tetragonal Au$_{2}$Mn (I4/mmm, no. 139) by GGA-PBE -> net magnetic moment μ 1.4 Bohr magnetons per atom; vs expt.: saturation moment per atom = 1.13 μB (tetragonal, in a saturating field, field-induced ferromagnetic state, fields up to 300 kOe, pulsed-field magnetization)
Ba2TiVS6 (P-3m1), -2% biaxial strain in the (0001) plane by r²SCAN -> net magnetic moment μ 0.1 Bohr magnetons per atom
orthorhombic B$_{2}$CoFe$_{3}$ (Fmm2, no. 42), +0.8% uniaxial strain along [010] by GGA-PBE -> net magnetic moment μ 1.1 Bohr magnetons per atom
cubic FeMo (Pm$\bar{3}$m, no. 221) by r²SCAN -> net magnetic moment μ 1.1 Bohr magnetons per atom
CdFe2O4 (I41/amd), +1% biaxial strain in the (001) plane by GGA-PBE -> net magnetic moment μ 0.0 Bohr magnetons per atom
orthorhombic Cr$_{4}$O$_{9}$Sr (Pmmn, no. 59) by PBE+U -> net magnetic moment μ 0.0 Bohr magnetons per atom
Sc9WCo3P (P63/mmc) by GGA-PBE -> net magnetic moment μ 0.0 Bohr magnetons per atom
orthorhombic CoFeMnNi (Pmm2, no. 25), +0.8% uniaxial strain along [100] by GGA-PBEsol -> net magnetic moment μ 0.0 Bohr magnetons per atom; vs expt.: unstrained CoFeMnNi (fcc, Fm-3m): saturation moment per atom = 0.19 μB (as-cast, not at 0 K)
rhombohedral MnSe$_{3}$Sn (R3, no. 146), +2% uniaxial strain along [0001], other dimensions held by GGA-PBEsol -> net magnetic moment μ 0.7 Bohr magnetons per atom
cubic LaNaO$_{6}$RuTa (F$\bar{4}$3m, no. 216) by revTPSS -> net magnetic moment μ 0.1 Bohr magnetons per atom
RbCuScN2 (P-4m2) by DFT-LDA -> net magnetic moment μ 0.0 Bohr magnetons per atom
monoclinic MnSbTe$_{3}$ (C2/m, no. 12) by rev-vdW-DF2 -> net magnetic moment μ 0.0 Bohr magnetons per atom
trigonal LuO$_{6}$ScTi$_{2}$ (P$\bar{3}$m1, no. 164), +2.4% biaxial strain in the (10-10) plane by GGA-PBE -> net magnetic moment μ 0.1 Bohr magnetons per atom
monoclinic B$_{4}$FeNi$_{3}$ (Cm, no. 8) by GGA-PBE -> net magnetic moment μ 0.1 Bohr magnetons per atom
orthorhombic CoIrNiTa (Pmmm, no. 47) by DFT-LDA -> net magnetic moment μ 0.1 Bohr magnetons per atom
tetragonal B$_{2}$CNi$_{2}$Tm (I4/mmm, no. 139), +3% shear strain between [001] and [100] by GGA-PBE -> net magnetic moment μ 0.2 Bohr magnetons per atom
tetragonal CoFe$_{4}$Ni$_{3}$ (P4mm, no. 99), -1.2% biaxial strain in the (100) plane by revPBE -> net magnetic moment μ 1.7 Bohr magnetons per atom
Cu3Au-type MnPt$_{3}$ by GGA-PBE -> net magnetic moment μ 1.1 Bohr magnetons per atom; vs expt.: net moment = 1.01 μB/atom (give or take 0.08, on a bulk sample)
orthorhombic NbO$_{8}$Ta$_{2}$V (Pmmm, no. 47) by PBE+U -> net magnetic moment μ 0.2 Bohr magnetons per atom
orthorhombic FeGe$_{2}$ (Fmmm, no. 69) by LDA (VWN) -> net magnetic moment μ 0.0 Bohr magnetons per atom
rhodochrosite (MnCO3) (R-3c), -3% biaxial strain in the (0001) plane by LAK -> net magnetic moment μ 0.0 Bohr magnetons per atom
MnFeCo4Ni2 (P3m1), +1% biaxial strain in the (0001) plane by WC -> net magnetic moment μ 1.1 Bohr magnetons per atom
rhombohedral Fe$_{6}$Ge$_{3}$LiSi (R3m, no. 160), -1.2% uniaxial strain along [0001] by GGA-PBEsol -> net magnetic moment μ 1.0 Bohr magnetons per atom
rhombohedral MnS (R$\bar{3}$m, no. 166), -0.8% uniaxial strain along [0001] by WC -> net magnetic moment μ 0.0 Bohr magnetons per atom
orthorhombic Cr$_{2}$N$_{3}$Nb (Immm, no. 71) by GGA-PBEsol -> net magnetic moment μ 0.7 Bohr magnetons per atom
orthorhombic HfMnSi (Pnma, no. 62) by GGA-PBE -> net magnetic moment μ 0.5 Bohr magnetons per atom
LiMg6FeO8 (P4/mmm) by r²SCAN -> net magnetic moment μ 0.3 Bohr magnetons per atom
monoclinic Ge$_{4}$Ir$_{3}$La$_{2}$Mn$_{3}$ (P2/m, no. 10), -1.5% biaxial strain in the (001) plane by GGA-PBE -> net magnetic moment μ 0.6 Bohr magnetons per atom
triclinic Fe$_{2}$O$_{14}$P$_{4}$Sr (P$\bar{1}$, no. 2), +3% biaxial strain in the (001) plane by rSCAN (remark: not the ground state) -> net magnetic moment μ 0.5 Bohr magnetons per atom
monoclinic B$_{6}$CrRe$_{2}$Zr$_{2}$ (C2/c, no. 15) by GGA-PBE -> net magnetic moment μ 0.0 Bohr magnetons per atom
ferrite (Fe) by GGA-PBEsol -> net magnetic moment μ 2.2 Bohr magnetons per atom; vs expt.: saturation moment per atom = 2.22 μB (ground state)
tetragonal O$_{6}$PbRu$_{2}$Sn (P4/mmm, no. 123) by r²SCAN (remark: doubtful) -> net magnetic moment μ 0.4 Bohr magnetons per atom